Computed values

compound	space group	system	method	result	observed
wurtzite GaSb	P63mc	-	r2SCAN	lowest optical phonon at the zone centre (negative if imaginary) 42.51 cm⁻¹	-
RbMgLaMoO6	F-43m	-	HSE06@PBE	computed smallest direct gap 3.891 eV	-
TiRuO3	R3c	at 5 GPa	r2SCAN	hole mass (harmonic mean over directions) 0.974 m_e	-
rocksalt ScN	-	biaxial ε∥ = -2%, (001) plane	PET-OMat-S (machine-learned potential)	volume 11.2 Å³ per atom	unstrained ScN (Fm-3m): volume = 10.94 Å³/atom (diffraction)